Simulation summary

rhombohedral ScIn$_2$Ga$_2$N$_5$ [R3m, No. 160] was studied in r2SCAN, where its a-axis lattice constant equals 3.373 angstrom and its unit-cell edge length c equals 41.61 angstrom. Within PBEsol, Fe replacing Ni in wolframite-type nickel tungsten oxide (substitution level 1/4) is found to have an a-axis lattice constant of 4.564 angstrom, a lattice constant b of 5.628 angstrom, a unit-cell edge length c of 4.920 angstrom, an average nearest-neighbor distance at the 6-coordinate dopant site of 2.027 angstrom and a relative change in mean atomic volume of 1.019 %. Co substituting for Ni in SrNiCuZn [R3m] (1 in 8) was studied in r2SCAN, where its a-axis lattice constant equals 4.185 angstrom, its unit-cell edge length c equals 15.70 angstrom, its average nearest-neighbor distance at the 6-coordinate dopant site equals 2.450 angstrom and its relative change in mean atomic volume equals -0.085 %. trigonal PbAl$_2$ZrO$_6$ [P$\bar{3}$m1, No. 164] was studied in HSE06, where its a-axis lattice constant equals 3.463 angstrom, its unit-cell edge length c equals 11.73 angstrom, its ρ$_{calc}$ equals 6.115 g/cm3, its average nearest-neighbor distance ⟨d$_{NN}$⟩ equals 1.925 angstrom and its shortest interatomic distance d$_{min}$ equals 1.691 angstrom. Within r2SCAN, cubic CaMgGa$_2$ [Fm$\bar{3}$m, No. 225] is found to have an a-axis lattice constant of 6.969 angstrom. Zr replacing Ca (6-fold site) in rhombohedral Ca$_4$IrO$_6$ [R$\bar{3}$c, No. 167] (substitution level 1/16) was studied in r2SCAN, where its a-axis lattice constant equals 9.343 angstrom, its unit-cell edge length c equals 11.15 angstrom, its average nearest-neighbor distance at the 6-coordinate dopant site equals 2.137 angstrom and its relative change in mean atomic volume equals -0.412 %. hexagonal Nb$_4$AlSnC$_2$ [P$\bar{6}$m2, No. 187] was studied in r2SCAN, where its a-axis lattice constant equals 3.177 angstrom and its unit-cell edge length c equals 13.92 angstrom. Within r2SCAN, tetragonal Ir$_2$RhAl$_3$ [P4/mmm, No. 123] is found to have an a-axis lattice constant of 2.987 angstrom and a unit-cell edge length c of 8.965 angstrom. Within r2SCAN, Sb replacing Te in cubic BeZn$_3$Te$_4$ [P$\bar{4}$3m, No. 215] (substitution level 1/16) is found to have an a-axis lattice constant of 5.995 angstrom, an average nearest-neighbor distance at the 4-coordinate dopant site of 2.540 angstrom and a relative change in mean atomic volume of -0.258 %. Within r2SCAN, tetragonal Ti$_2$NbSn [P4/mmm, No. 123] is found to have an a-axis lattice constant of 4.434 angstrom and a unit-cell edge length c of 3.631 angstrom. tetragonal PbCuAsF [P4/nmm, No. 129] was studied in r2SCAN, where its a-axis lattice constant equals 3.914 angstrom, its unit-cell edge length c equals 9.416 angstrom, its ρ$_{calc}$ equals 8.394 g/cm3, its average nearest-neighbor distance ⟨d$_{NN}$⟩ equals 2.486 angstrom and its mean bond length at the Pb site for 4-fold coordination equals 2.520 angstrom. In replacing Ag (next to 8 Ag and 4 Au) in tetragonal Au$_2$Ag$_3$ [I4/mmm, No. 139] (substitution level 1/15) was studied in r2SCAN, where its a-axis lattice constant equals 2.923 angstrom, its unit-cell edge length c equals 20.49 angstrom, its average nearest-neighbor distance at the 12-coordinate dopant site equals 2.933 angstrom and its relative change in mean atomic volume equals 1.039 %. Within r2SCAN, spinel cadmium indium oxide is found to have an a-axis lattice constant of 9.201 angstrom. Measurements on it find a = 9.166 Å (diffraction). rhombohedral B$_3$N$_2$As [R32, No. 155] was studied in r2SCAN+D3(BJ), where its a-axis lattice constant equals 4.412 angstrom and its unit-cell edge length c equals 28.31 angstrom. As replacing S (site 1 of 4) in hexagonal ZrTaMo$_2$S$_8$ [P$\bar{6}$m2, No. 187] (substitution level 1/32) was studied in r2SCAN+D3(BJ), where its a-axis lattice constant equals 3.292 angstrom, its unit-cell edge length c equals 24.72 angstrom, its average nearest-neighbor distance at the 3-coordinate dopant site equals 2.748 angstrom and its relative change in mean atomic volume equals 0.050 %. Within r2SCAN, Ge replacing Al in trigonal ZrNbAlC [P$\bar{3}$m1, No. 164] (substitution level 1/8) is found to have an a-axis lattice constant of 3.217 angstrom, a unit-cell edge length c of 14.14 angstrom, an average nearest-neighbor distance at the 12-coordinate dopant site of 3.068 angstrom and a relative change in mean atomic volume of -0.486 %.